First-principles data

Crystal, Symmetry, System, Functional, Remark, Result, lab value
tetragonal hafnium germanate, "I-4m2, No. 119", -, WC, -, E_f -2.54 eV per atom, -
Ga2TeSe, P63mc, -3% biaxial strain in the (0001) plane, PBE+D3(BJ), -, lattice constant a 3.816 Å; unit-cell edge length c 16.52 Å; mass density 5.516 g/cm3; avg. NN distance r_NN 2.493 Å; shortest Se–X distance (X in the first shell) 2.493 Å; distance from selenium to the furthest atom in its first coordination sphere 2.493 Å, -
rhombohedral Hg4SeTe3, "R3m, No. 160", (0001)-plane biaxial strain: -3%, Stillinger-Weber (force field), -, volume 31.2 Å3/atom, -
B2 LiPd, -, -, DFT (r2SCAN), -, volume 13.1 Å3/atom, volume 13.19 Å³/atom (diffraction)
Pb2HfTiO6, P4mm, -, DFT (PBEsol), -, lowest optical phonon frequency at Γ (imaginary shown as negative) -65.08 cm^-1; mean clamped-ion dielectric constant 6.777; polarization-averaged long-wavelength refractive index 2.603, -
monoclinic RuCoSi2, "P2_1, No. 4", -, DFT (PBEsol), -, lattice constant a 4.560 Å; b-axis lattice constant 4.561 Å; unit-cell edge length c 4.567 Å; mass density 7.559 g/cm3; avg. NN distance r_NN 2.322 Å; β angle of the conventional unit cell 90.23 degrees, -
LuFe2O4, C2/m, -2% biaxial strain in the (001) plane, PW91, -, net magnetization 0.00 μB/atom, "unstrained LuFe2O4 (charge-ordered layered rhombohedral-derived, R-3m): saturation moment per atom 0.4143 μB (magnetisation)"
half-Heusler YAuSn, -, -, WC, doubtful: the gap is so narrow that the bands may be crossed or inverted, computed E_gap 0.03 eV, -
orthorhombic CoNi3B2, "Fmm2, No. 42", -, DFT (PBE), -, distance from boron to the furthest atom in its first coordination sphere 2.141 Å, -
monoclinic ScRh3Co3P4, "Pm, No. 6", [010] axis strained uniaxially by -1.2%, DFT (PBEsol), -, lattice constant a 6.680 Å; b-axis lattice constant 3.507 Å; unit-cell edge length c 6.680 Å; mass density 7.992 g/cm3; avg. NN distance r_NN 2.273 Å; shortest Co–X distance (X in the first shell) 2.173 Å, -
hexagonal CaZrTe3, "P6_3/mmc, No. 194", -, DFT (PBEsol), doubtful: it includes the strain energy of another functional's geometry, E_f -0.88 eV per atom, -
trigonal CrTiWN3, "P-3m1, No. 164", -, DFT (LDA), -, density of states within about 0.4 eV of the Fermi energy 0.596 states/eV per atom; degree of spin polarisation around E_F 20.11 %; highest spin magnetic moment among all atomic sites 1.587 μ_B, -
tetragonal In2AsSb, "P-4m2, No. 115", -, DFT (r2SCAN), -, incompressibility 50 GPa, -
rhombohedral ZnHgTe2, "R3m, No. 160", (0001)-plane biaxial strain: +2%, DFT (PBE), without LO-TO splitting, highest optical phonon frequency at Γ 163 cm^-1, -
monoclinic Ti4Pt3NiSi8, "Pm, No. 6", -, DFT (PBE), -, lattice constant a 5.794 Å; b-axis lattice constant 3.627 Å; unit-cell edge length c 11.72 Å; mass density 7.167 g/cm3; avg. NN distance r_NN 2.442 Å; β angle of the conventional unit cell 94.12 degrees, -
InGaN2, Pmn21, "+2% uniaxial strain along [010], other dimensions held", MACE-MPA-0 (machine-learned potential), -, strain energy E_s 3.989 meV per atom; uniaxial tensile stress (negative in compression) 4.639 GPa, -